Computed values

| formula | symmetry | case | observed | theory | result |
|---|---|---|---|---|---|
| ScNbO4 | I41/a | wavelength: 193 | - | HSE06 with independent particles, at long wavelengths | HSE06 independent-particle refractive index in the long-wavelength limit 2.14; long-wavelength birefringence in the independent-particle approximation with HSE06 bands 0.132 |
| chromium(IV) oxide | Pbcn, no. 60 | - | CrO2 (P42/mnm): volume = 9.50 Å³/atom (diffraction) | r²SCAN+U | cell volume per atom 9 Å³/atom |
| rhombohedral barium bismuth oxide | - | - | - | r²SCAN | magnetic moment per atom 0.0 μB/atom |
| TmZr2 | P6/mmm | - | - | r²SCAN, at 300 K with vibrations | V(300 K) from r2SCAN with phonon contributions 25.03 Å³/atom |